awaruite (Ni3Fe) by PBEsol => net magnetic moment μ 1.22 μ_B/atom [experimental value: saturation moment per atom = 1.2 μB (Cu3Au type, ordered, approximate)]
body-centered cubic nickel by r²SCAN => net magnetic moment μ 0.65 μ_B/atom [experimental value: Ni (bcc, Im-3m): saturation moment per atom = 0.52 μB (film under 3.5 nm thick on GaAs(001))]
IrWO5 (space group Amm2), +1.6% biaxial strain in the (001) plane, other dimensions held by PBE => net magnetic moment μ 0.00 μ_B/atom
monoclinic MnFe2Co (space group P2/m), -2% biaxial strain in the (001) plane by r²SCAN => net magnetic moment μ 2.55 μ_B/atom
cubic Ni4TiSiO8 (space group F-43m) by vdW-DF2 => net magnetic moment μ 0.57 μ_B/atom
monoclinic Cs2TlCoF6 (space group C2/m) by PBE+U => net magnetic moment μ 0.40 μ_B/atom
MnGa2S4, sheet, +2.25% biaxial strain in its plane by PBE => net magnetic moment μ 0.64 μ_B/atom
NaMn7O7F (space group P3m1), -0.8% uniaxial strain along [0001] by PBE (remark: not the ground state) => net magnetic moment μ 2.19 μ_B/atom
tetragonal manganese telluride (space group I-4m2), at 6 GPa by r²SCAN => net magnetic moment μ 0.00 μ_B/atom
monoclinic chromium thiophosphate (space group C2/m), spins ferromagnetic by PBE+U => net magnetic moment μ 0.50 μ_B/atom
Ti4CrN5 (space group R-3m), at 6 GPa by WC => net magnetic moment μ 0.20 μ_B/atom
tetragonal Cu2MnGaSe4 (space group I-4), -0.5% uniaxial strain along [001] by LDA => net magnetic moment μ 0.50 μ_B/atom
tetragonal AgNiFeF6 (space group P4_2nm) by r²SCAN => net magnetic moment μ 0.33 μ_B/atom
tetragonal Sr2Mn2ZnPb3 (space group I4mm) by r²SCAN => net magnetic moment μ 0.86 μ_B/atom
monoclinic RuFe6 (space group C2/m), +3% uniaxial strain along [010], other dimensions held by PBEsol => net magnetic moment μ 2.08 μ_B/atom
orthorhombic MnRuZn3Sn2 (space group Pnma) by PBE => net magnetic moment μ 0.37 μ_B/atom
CoNiSi (space group F-43m), on the lattice of PtNiSi by WC => net magnetic moment μ 0.67 μ_B/atom
orthorhombic TiVO4 (space group Pnc2), -2.4% biaxial strain in the (100) plane by PBE => net magnetic moment μ 0.17 μ_B/atom
monoclinic iron phosphorus trisulfide (space group C2/m), +1.5% biaxial strain in the (001) plane by rVV10 => net magnetic moment μ 0.79 μ_B/atom
PtFeCoNi (space group Pmm2) by PBE => net magnetic moment μ 1.36 μ_B/atom [experimental value: PtFeCoNi (alloy, Fm-3m): saturation moment per atom = 1.452 μB (50 K, isothermal magnetization)]
cubic cobalt aluminide (space group P2_13) by PBE => net magnetic moment μ 0.16 μ_B/atom
tetragonal CoSbO4 (space group I-4m2), -1.6% biaxial strain in the (100) plane by LDA (remark: doubtful) => net magnetic moment μ 0.11 μ_B/atom
hexagonal SrVS3 (space group P6_3/mmc) by PBE => net magnetic moment μ 0.15 μ_B/atom
monoclinic Ni3Fe4 (space group C2/m) by LDA => net magnetic moment μ 1.55 μ_B/atom
CrMnSi2 (space group Pmn21), on the lattice of TiMnSi2 by PBEsol => net magnetic moment μ 0.73 μ_B/atom
cubic Co3Fe (space group Pm-3m) by r²SCAN => net magnetic moment μ 2.03 μ_B/atom
tetragonal Mo9NiSi6 (space group I-42m) by PBE => net magnetic moment μ 0.00 μ_B/atom
cubic KFe2S6 (space group Fd-3m) by PBE (remark: not the ground state) => net magnetic moment μ 0.45 μ_B/atom
cubic NbCo (space group Pm-3m), -0.5% uniaxial strain along [111] by PBEsol => net magnetic moment μ 0.00 μ_B/atom
Ni2PClBr2, atomically thin sheet by RPBE => net magnetic moment μ 0.19 μ_B/atom
cubic ZnCo2Ge (space group Fm-3m), on the lattice of MnCo2Ge by PBEsol => net magnetic moment μ 0.00 μ_B/atom
tetragonal Ce2BiO2 (space group I4/mmm), +3% biaxial strain in the (100) plane, other dimensions held by PBEsol => net magnetic moment μ 0.25 μ_B/atom